Computed values

Within evGW0@r2SCAN, tetragonal Li₂TiF₆ (P4₂/mnm, tetragonal) (+2.4% (100) biaxial strain) (remark: doubtful: the cell may not be fully relaxed) is found to have a computed E_g of 9.58 eV. Within r2SCAN0, monoclinic Cu₂GeSe₃ (Cc, monoclinic) (+2.4% shear, axes [100] and [010]) (remark: doubtful) is found to have a computed E_g of 1.19 eV. Experimentally, unstrained Cu2GeSe3 (Cc) has a band gap of 0.81 eV (300 K, optical absorption edge). Within HSE06, hexagonal TmZnAl (P6₃/mmc, hexagonal) is found to have a computed E_g of 0.00 eV. Within r2SCAN+D3(BJ), trigonal MgAl₂SnO₆ (P-3m1, trigonal) (at a pressure of 3 GPa) is found to have a computed E_g of 0.56 eV. cubic KRbU₂O₆ (Fm-3m, cubic) was studied in HSE06, where its computed E_g equals 3.40 eV. monoclinic C₂₆H₁₂Br₄GaS₁₄ (P2₁/m, monoclinic) was studied in HSE03, where its computed E_g equals 0.00 eV. Within r2SCAN+rVV10, Sc2Sb2Se3Te3 (Pm) (remark: doubtful: the cells may differ in a second way, such as a distortion that only some of them made, so their differences needn't come from the stated change) is found to have a computed E_g of 0.55 eV. monoclinic HBr₃ (P2₁/m, monoclinic) was studied in ωB97X, where its computed E_g equals 7.00 eV. Within HSE12s, Ca8Co (Fm-3m) (+0.75% uniaxial strain along [110]) is found to have a computed E_g of 0.00 eV. C24H15F6O8PS8 (P-1) was studied in HSE06+D3(BJ), where its computed E_g equals 0.26 eV. Within evGW@r2SCAN, cubic Ba₆SnO₈ (Fm-3m, cubic) is found to have a computed E_g of 3.01 eV. trigonal Mg₂Cu (P-3m1, trigonal) (constrained to the Al₂Cu lattice) was studied in HSE06, where its computed E_g equals 0.00 eV. In the lab, unstrained Mg2Cu (Fddd) shows a band gap of 0 eV (metallic, no gap). orthorhombic La₂O₃ (Pnma, orthorhombic) (+1% equibiaxial strain in (100), other strain components zero) was studied in HSE06, where its computed E_g equals 3.94 eV. As measured, unstrained La2O3 (P-3m1) has a band gap of 5.5 eV. rhombohedral Li₂MnTeO₆ (R3, rhombohedral) (spin spiral with a rotation angle of 120°) was studied in HSE06, where its computed E_g equals 2.89 eV. rhombohedral Te₃As₄ (R-3m, rhombohedral) (-1.2% (0001) biaxial strain) was studied in HSE06+D3(BJ), where its computed E_g equals 0.00 eV. PbSi4C4Sn (Cm) was studied in LDA, where its computed E_g equals 0.00 eV.